DFT results

- HfS2 (space group R-3m), at 0.5 GPa: HSE06+D3 lowest zone-center optical phonon frequency (negative if imaginary) 159.7 cm-1
- CsRbOsO2F4 (space group Cm), +1.5% biaxial strain in the (001) plane: r²SCAN calculated minimum direct band gap 1.671 eV
- ZnSiPSb (space group Cc), -0.75% biaxial strain in the (001) plane: r²SCAN lowest zone-center optical phonon frequency (negative if imaginary) 76.85 cm-1
- CuAuGa2S4 (space group I-4), on the lattice of CuAuAl2S4: PBEsol calculated minimum direct band gap 0.471 eV
- Ga (space group Cmcm), at 3 GPa: PBEsol a 2.697 Å, lattice parameter b 8.522 Å, c-axis lattice parameter 3.015 Å, ρ_calc 6.683 g/cm³, ⟨d_NN⟩ 2.697 Å, shortest center-to-vertex distance in the Ga coordination polyhedron 2.697 Å [experiment: Ga (Cmce) at ambient pressure: density = 5.904 g/cm³ (near STP); Ga (Cmcm): a = 2.9, b = 8.13, c = 3.17 Å (257 K, diffraction, on the paper's own axes)]
- BaGeSi (space group P-6m2): rev-vdW-DF2 density of states N(E) averaged over approximately E_F ± 0.2 eV 0.454 states/eV per atom
- ScSbO4 (space group Cmmm), +1.6% uniaxial strain along [010], other dimensions held: LMBJ calculated band gap 3.41 eV
- NaLi2BrI2 (space group I4/mmm), at 4 GPa: r²SCAN relative change in volume ΔV/V_0 -13.01 %
- MgAg2SnS4 (space group P-42m), -1% biaxial strain in the (001) plane: r2SCAN+D3(BJ)-ATM strain-induced change in total energy 0.767 meV/atom, mean in-plane normal stress in the tension-positive convention -0.516 GPa
- Ti2MoAu (space group Fm-3m): PBEsol calculated band gap 0.00 eV
- TaPt6Al (space group P4/mmm): EAM (force field) elastic modulus C44 64.15 GPa, Poisson's ratio (Voigt–Reuss–Hill average) 0.408, longitudinal wave velocity of the polycrystalline aggregate 3.872 km/s, polycrystalline transverse sound velocity 1.522 km/s, Θ_D (elastic) 206.4 K
- Ta9Sn2Pb (space group C2/m), -1.2% biaxial strain in the (100) plane: PBEsol lowest zone-center optical phonon frequency (negative if imaginary) -33.54 cm-1